DFT results

Formula  Space group  Theory  Remark  Result  expt.
VNi3  P63/mmc  r2SCAN  -  volume 10.9 Å^3/atom  VNi3 (I4/mmm): volume 11.31 Å³/atom (diffraction)
monoclinic KTcO5P  #12  r2SCAN  -  density ρ 4.15 g/cm^3; E_coh per atom 5.23 eV atom⁻¹  -
hexagonal Mo2VN3  #193  r2SCAN  -  magnetic moment per atom 0.00 μB per atom  -
monoclinic Co2TeO3Cl2  #11  r2SCAN+U+rVV10  -  maximum magnetic moment on an individual atom 2.58 μB; saturation magnetization 0.00 T  -
monoclinic CoLiF4  #9  r2SCAN  -  volume 10.5 Å^3/atom  CoLiF4 (P21/c): volume 10.65 Å³/atom (diffraction)
Hg2TaBr6  P-1  r2SCAN+rVV10  without LO-TO splitting  ω_max(Γ) 237 cm^-1  -
tetragonal CeCs2I4Br2  #139  r2SCAN+rVV10  -  magnetic moment per atom 0.00 μB per atom  -
tetragonal Al5Ni2Ti  #123  r2SCAN  -  shear modulus 80 GPa; Young's modulus (Y) 200 GPa  -
orthorhombic TaCaS3  #63  r2SCAN  -  maximum magnetic moment on an individual atom 0.13 μB; saturation magnetization 0.03 T; spin polarization ratio at the Fermi energy (absolute value) 42 %; lowest energy among non-FM spin configurations, referenced to FM 4.3 meV per magnetic atom  -
Ag2VF6  P-1  r2SCAN+U  -  maximum magnetic moment on an individual atom 0.79 μB; saturation magnetization 0.09 T; lowest energy among non-FM spin configurations, referenced to FM 1 meV per magnetic atom  -
monoclinic Mo2LuNaO8  #3  r2SCAN  -  magnetic moment per atom 0.00 μB per atom  -
Ca9Ag5Si4  P4/mmm  r2SCAN  -  magnetic moment per atom 0.00 μB per atom  -
cubic OsV  #221  PBE  -  bulk modulus B0 286 GPa  -
monoclinic As2Se2S  #9  HSE06+D3  -  theoretical VBM–CBM gap 1.07 eV  As2Se2S (amorphous): optical gap 1.62 eV (298 K, photon energy where absorption coefficient is about 8 cm-1, optical transmission)
LiScSi2O6  C2/c  r2SCAN  -  density ρ 3.07 g/cm^3; formation energy with respect to competing phases -5 meV/atom; E_coh per atom 6.37 eV atom⁻¹  -
trigonal FeCa2F6  #164  r2SCAN  -  magnetic moment per atom 0.00 μB per atom  -
tetragonal CoBaSi2O6  #113  r2SCAN+U  -  density ρ 4.06 g/cm^3  -
cubic Ni4ZnGeO8  #216  r2SCAN+U  -  maximum magnetic moment on an individual atom 1.48 μB; saturation magnetization 0.50 T; spin polarization ratio at the Fermi energy (absolute value) 100 %; lowest energy among non-FM spin configurations, referenced to FM 7 meV per magnetic atom  -
cubic TaCs3S4  #217  DD-r2SCANH with spin-orbit coupling  -  theoretical VBM–CBM gap 4.86 eV  -
cubic BiAuSr  #216  r2SCAN  -  volume 30.3 Å^3/atom  BiAuSr (P63/mmc): volume 28.80 Å³/atom (diffraction)
rhombohedral perovskite AlBiO3  -  HSE06  -  theoretical smallest valence-to-conduction band separation at the same k-point 4.22 eV; theoretical Eg (with SOC) 3.83 eV; density ρ 8.49 g/cm^3; formation energy with respect to competing phases 70 meV/atom  density 8.201 g/cm³ (perovskite, from unit-cell volume)
TaReS2I2  Imm2  r2SCAN+rVV10  -  magnetic moment per atom 0.00 μB per atom  -
matlockite-type barium fluoride iodide  #129  PBE0  -  theoretical VBM–CBM gap 5.74 eV  -
tetragonal Zn2Ni2La  #139  LDA  -  volume 16.1 Å^3/atom  -